Task: estimate the PBEsol result for HfW2Mo3C6 (P3m1).
Answer: volume per atom 10.6 Å³/atom

Q: What does PET-OMat-S (machine-learned potential) give for CoFeNiPt (#6) (-1.5% [100] uniaxial strain)?
A: The volume per atom is 12.4 Å³/atom.

Task: estimate the revPBE result for CdHgS3Zn (#44).
Answer: volume per atom 25.2 Å³/atom

Q: What does rev-vdW-DF2 give for Li2NiO2 (Immm)?
A: The volume per atom is 9.4 Å³/atom.
Experiment gives it a volume of 9.39 Å³/atom (diffraction).